Calculated properties

[r2SCAN] GaHf6InN (space group F-43m, cubic): enthalpy of formation = -0.58 eV atom⁻¹
[MACE-MPA-0+D3(BJ) (machine-learned potential)] C3H3BrN2O3 (space group P21/m, monoclinic): atomic volume = 13.2 Å^3/atom
[OFR2] F6HfNb (space group P4/mmm, tetragonal), P4/mmm atomic arrangement with 67% mixed pairs: atomic volume = 17.4 Å^3/atom
[r2SCAN] FeGaNi2 (space group P4/mmm, tetragonal), pressure: 2.5 GPa: net magnetic moment μ = 0.97 μ_B/atom; vs experiment: FeGaNi2 (orthorhombic martensite) at ambient pressure: saturation moment per atom = 0.792 μB (5 K)
[rVV10] ClIZr (space group P-1, triclinic): electron band mass = 0.60 m0
[LDA] Al4CoNb2 (space group Cm, monoclinic), moments aligned ferromagnetically: net magnetic moment μ = 0.04 μ_B/atom
[WC] Ge2Pt3SiTi3 (space group Imm2, orthorhombic), ε_biax = -0.8% in the (001) plane: calculated minimum direct band gap = 1.045 eV
[LAK] CsNa2SSe3Ta (space group Cm, monoclinic) (remark: doubtful: it includes the strain energy of another functional's geometry): enthalpy of formation = -1.31 eV atom⁻¹
[MACE-MPA-0 (machine-learned potential)] NiO4V (space group C2/m, monoclinic): B0 = 97 GPa
[r2SCAN] ScNiO3 (space group Pnma), spins alternating (110) planes: net magnetic moment μ = 0.00 μ_B/atom
[PBEsol] α-molybdenum monoboride: c33 = 589.5 GPa, c44 = 228.8 GPa, Poisson's ratio from the Hill-averaged bulk and shear moduli = 0.228, polycrystalline longitudinal elastic wave velocity vl = 8.437 km/s, transverse acoustic velocity vT in polycrystalline form = 5.008 km/s, Debye temperature from elastic wave velocities = 762.4 K; vs experiment: MoB (phase not stated): Debye temperature = 553 K (calorimetric, low-temperature specific heat)
[PET-OMat-S (machine-learned potential)] ordered Ti0.5Hf0.25Zr0.25Rh3 (space group I4/mmm, tetragonal): G_VRH = 113.9 GPa, modulus of elasticity (Hill average) = 291.1 GPa, c11 = 319.3 GPa, c12 = 166.1 GPa, c13 = 167.5 GPa, c33 = 319.9 GPa
[PET-MAD-S 1.6 (machine-learned potential)] CHfMoN (space group R3m, rhombohedral): c44 = 150.0 GPa, Poisson's ratio from the Hill-averaged bulk and shear moduli = 0.305, polycrystalline longitudinal elastic wave velocity vl = 6.163 km/s, transverse acoustic velocity vT in polycrystalline form = 3.265 km/s, Debye temperature from elastic wave velocities = 487.3 K
[OFR2] HfPt4Se7Te3 (space group P3m1, trigonal), using the HfSn4Se7Te3 cell parameters: mean density of states in a window of roughly ±0.4 eV centred on EF = 0.277 states/eV per atom
[rev-vdW-DF2] SnGe3Se3Te (space group Pm) (remark: doubtful): electron band mass = 0.35 m0
[WC] CoFeSn (space group P3m1, trigonal) (remark: doubtful: it includes the strain energy of another functional's geometry): enthalpy of formation = 0.10 eV atom⁻¹
[r2SCAN] Ba2NbO6Tl (space group R-3, rhombohedral), +1.6% [0001] uniaxial strain: electron band mass = 0.34 m0
[r2SCAN] GaIn4N6Sc (space group P3, trigonal): electron band mass = 0.17 m0
[r2SCAN] W4Cr3ReSn4 (space group Amm2): calculated band gap = 0.00 eV
[r2SCAN] Cd2Mg3Se6Zn (space group P-4m2, tetragonal): calculated band gap = 2.13 eV
[r2SCAN] ilmenite-type zinc tin trioxide, -3% axial strain along [0001] at fixed cross-section: reciprocal of the direction-averaged inverse hole effective mass = 2.912 m0, energy difference ΔE with respect to the unstrained lattice = 8.020 meV/atom, applied uniaxial stress (σ > 0 for tension) = -7.205 GPa
[MACE-MPA-0+D3(BJ) (machine-learned potential)] Al4As5In2Sb (space group P3m1, trigonal): enthalpy of formation = -0.26 eV atom⁻¹
[DD-r2SCANH] ZnAl2Se4 (zinc aluminum selenide) (space group R-3m, rhombohedral): calculated minimum direct band gap = 2.569 eV; vs experiment: ZnAl2Se4 (I-4): band gap = 3.52 eV (at 13 K, by optical spectroscopy, on a single crystal)
[PBEsol] Ca2CdPBi (space group Cmc21): optical transition energy (median) = 2.899 eV